DFT results

cubic In2O3; HSE06 hybrid DFT; calculated band gap 2.60 eV [measured: band gap 2.9 eV (cubic bixbyite, indirect)]
Gd2InSbO7 in Imma; r2SCAN meta-GGA (remark: without LO-TO splitting); top optical phonon 783 cm⁻¹
As2BaCu3 in C2/m, (20-1) face; r2SCAN meta-GGA; work function 4.07 eV
Ge2Pr3Ru in Pnma; r2SCAN, for the best-conducting or the mean polarisation (remark: above a zero of ε1 at 0.27 eV that is too damped to count); energy of the lowest plasmon for the best-conducting or the mean polarisation 14.00 eV
CdMg4S5 in R3m; HSE06 hybrid DFT; calculated band gap 3.35 eV
HoPtGa in Pnma; r2SCAN, from the Fermi surface; mean plasma frequency 4.17 eV
Al2Ga2Mn3 in I4/mmm; r2SCAN meta-GGA; energy of formation -0.20 eV per atom
Sn3Ti5 in P63/mcm; r2SCAN meta-GGA; root-mean-square Fermi velocity 2.20 10⁵ m/s; plasma frequency along a 1.77 eV; plasma frequency along b 1.77 eV; plasma frequency along c 2.58 eV
PbCl2-type CaF2; rev-vdW-DF2; density 3.49 g/cm³; energy above competing phases 33 meV/atom [measured: CaF2 (CaF2 type, Fm-3m): density 3.18 g/cm³]
Co2Ge2Ho in I4/mmm; r2SCAN meta-GGA (remark: 4f moments left out); largest atomic moment 0.87 μB; magnetisation 0.00 T; size of the spin polarisation at Fermi level 0.00 %; lead of parallel spins over the best other order -24 meV per magnetic atom [measured: saturation moment per atom 1.78 μB (in a saturating field, along c, 1.85 K, SQUID magnetization isotherm up to 70 kOe)]
langasite-type Ga5La3O14Sn; r2SCANh; net moment 0.00 μB per atom
C5N4 in R3c, (11-23) face; r2SCAN meta-GGA (remark: perhaps lowered by a distortion); surface energy 0.10 J/m²